Simulation summary

Task: estimate the PBE result for Pt1 Se4 Sn1 [P-3m1] (in the SnPtS4 lattice).
Answer: DOS within ~0.2 eV of E_F 0.197 states/eV per atom

Task: estimate the PBE+D3(BJ) result for Bi1 S3 Sb1 [C2] (+2.4% (100) biaxial strain) (remark: doubtful: it relaxed to a cell whose proportions differ from the given one's by over 8%).
Answer: hole effective mass m_h* harmonically averaged over directions 0.694 m_0, ΔE vs. the undeformed cell 5.845 meV/atom and mean in-plane stress σ_∥ (positive = tensile) 1.531 GPa

Q: What does SCAN give for O7 S1 Si2 Sn2 [Cm]?
A: The effective mass of electrons is 0.33 m_0.

Task: estimate the r2SCAN result for Ni2HfTiO6 [R3] (+0.8% biaxial strain in the (0001) plane).
Answer: a 5.203 Å, c 13.66 Å, density ρ 6.838 g/cm3, average distance from each atom to its closest neighbor 1.973 Å, smallest first-neighbour distance of nickel 2.036 Å and maximum first-shell Ni–neighbour separation r_max 2.146 Å

Task: estimate the WC result for a 2D sheet of Mn1 Sb2 Se2 Te2.
Answer: ionization potential 4.80 eV

Q: What does SevenNet-0 (machine-learned potential) give for Ge4 Ir1 Ni2 Pd1 [Pm]?
A: The mean atomic volume is 15.0 Å³/atom.

Q: What does PBEsol+D3(BJ) give for NaSr2SiI [P4mm]?
A: The wavenumber of the lowest-lying optical phonon at the Brillouin zone centre (negative if imaginary) is 37.82 1/cm.

Task: estimate the PBE result for Cd1 Mg1 S2 [R3m].
Answer: a 4.115 Å, c 20.11 Å, density ρ 3.393 g/cm3, average distance from each atom to its closest neighbor 2.492 Å, smallest first-neighbour distance of cadmium 2.551 Å and maximum first-shell Cd–neighbour separation r_max 2.566 Å

Q: What does PBEsol give for Al7 La1 N8 [P4/mmm]?
A: The density ρ is 4.591 g/cm3, the average distance from each atom to its closest neighbor is 1.963 Å, the a is 3.072 Å, the c is 16.86 Å and the average La-site bond length (6 nearest neighbors) is 2.318 Å.

Q: What does PET-OMat-S+D3(BJ) (machine-learned potential) give for In8PAs7 [R3] (+1.5% uniaxial strain along [1-100])?
A: The mean atomic volume is 25.6 Å³/atom.

Task: estimate the PBEsol result for O6 Pb1 Sc2 Zr1 [R32] (at 16 GPa).
Answer: a 5.538 Å, c 13.03 Å, density ρ 6.971 g/cm3, average distance from each atom to its closest neighbor 2.022 Å, smallest first-neighbour distance of scandium 1.989 Å and maximum first-shell Sc–neighbour separation r_max 2.077 Å

Task: estimate the LDA result for Nb3WO8 [C2/m].
Answer: DOS within ~0.4 eV of E_F 0.452 states/eV per atom

Q: What does PBE+D3 give for aluminium trichloride [C2/m] ((001) biaxial strain, ε_∥ = +1.5%, ε_⊥ = 0)?
A: The calculated direct band gap is 5.083 eV.

Q: What does PBEsol give for Al1 In1 O3 [R32] (uniaxial [1-100] strain of +3%)?
A: The ΔE vs. the undeformed cell is 6.970 meV/atom and the tension-positive uniaxial stress is 7.126 GPa.

Q: What does PET-OMat-S (machine-learned potential) give for As1 Ga2 In1 Sb2 [Imm2] (remark: without LO-TO splitting)?
A: The highest phonon wavenumber at q = 0 (without LO–TO splitting) is 232 1/cm.

When unstrained Pb1 Pd2 Y2 (P4/mbm) is measured, the volume is 21.95 Å³/atom (diffraction).
Q: What does PBEsol give for Pb1 Pd2 Y2 [P4/mbm] (uniaxial [001] strain of +0.5%)?
A: The mean atomic volume is 21.8 Å³/atom.

Task: estimate the r2SCAN result for a sheet of Sn4S5Se3 (remark: doubtful).
Answer: electron affinity χ 5.13 eV

Task: estimate the PBE result for barium dioxide [Pnma] (at 3 GPa).
Answer: calculated direct band gap 3.715 eV

Task: estimate the PBEsol result for Na3As [P63/mmc] (remark: doubtful: the gap is so narrow that the bands may be crossed or inverted).
Answer: calculated direct band gap 0.112 eV

Task: estimate the SevenNet-0 (machine-learned potential) result for N3 Nb1 Ti1 W1 [P3m1].
Answer: elastic tensor component C44 98.32 GPa, isotropic Poisson ratio (VRH) 0.402, longitudinal acoustic velocity (polycrystalline average) 6.248 km/s, aggregate shear-wave velocity V_S 2.530 km/s and Debye temperature Θ_D from the average sound velocity 390.9 K

Q: What does PBEsol give for Co3 Mn2 Ni3 [Pmm2] (+6.75% shear, axes [100] and [001])?
A: The DOS within ~0.2 eV of E_F is 1.439 states/eV per atom, the spin polarization near the Fermi level is 44.73 %, the largest atomic spin magnetic moment is 2.439 μ_B, the ΔE vs. the undeformed cell is 26.18 meV/atom and the shear stress is 11.90 GPa.

Task: estimate the PBEsol result for Ba2 O6 Ti1 Zr1 [Fm-3m].
Answer: a 8.166 Å, density ρ 6.217 g/cm3 and average distance from each atom to its closest neighbor 2.176 Å

Task: estimate the LDA result for a 2D sheet of Al3 S1 Se2 (remark: doubtful).
Answer: effective mass of electrons 0.47 m_0

Q: What does PBEsol give for In1 N4 Sc2 Y1 [I-4m2] (uniaxial [110] strain of -1%) (remark: doubtful)?
A: The static dielectric constant is 67.3.

As measured, unstrained GeSe (Pnma) has a bulk modulus of 37.9 GPa.
Q: What does rVV10 give for germanium(II) selenide [Pnma] (in the GeS lattice)?
A: The bulk modulus K is 53 GPa.

Q: What does MACE-MPA-0 (machine-learned potential) give for Li1 Na2 O4 Sb1 [P-6m2] (-0.5% (0001) biaxial strain)?
A: The mean atomic volume is 13.3 Å³/atom.

Task: estimate the LDA result for L12 Pt3In [Pm-3m].
Answer: DOS(E_F) 0.790 states/eV per atom and average Fermi velocity 3.917 10⁵ m/s

Task: estimate the MACE-MPA-0 (machine-learned potential) result for La2O3 [P6/mmm] (-2% biaxial strain in the (0001) plane).
Answer: ΔE vs. the undeformed cell 9.698 meV/atom and mean in-plane stress σ_∥ (positive = tensile) -3.460 GPa

Experimentally, unstrained Mo0.5W0.5S2 (alloy, 2H, P63/mmc) has a smallest direct gap of 1.94 eV (80 K, reflectance spectroscopy).
Task: estimate the GFN1-xTB (tight binding) result for MoWS4 [P-6m2] (+1.6% biaxial strain in the (0001) plane) (remark: doubtful: it relaxed to a cell whose proportions differ from the given one's by over 8%).
Answer: calculated direct band gap 0.950 eV

Q: What does WC give for MnPtCoPd [P4mm] (on the lattice of MnFeCoPd)?
A: The DOS within ~0.2 eV of E_F is 1.212 states/eV per atom, the average Fermi velocity is 2.322 10⁵ m/s, the spin polarization near the Fermi level is -47.21 % and the largest atomic spin magnetic moment is 3.377 μ_B.

Task: estimate the PBE result for SnGe [Pmma].
Answer: wavenumber of the lowest-lying optical phonon at the Brillouin zone centre (negative if imaginary) 48.61 1/cm

Task: estimate the LDA result for Mn1 O4 Ti1 [Cmmm] (remark: not the ground state).
Answer: formation enthalpy -2.69 eV atom⁻¹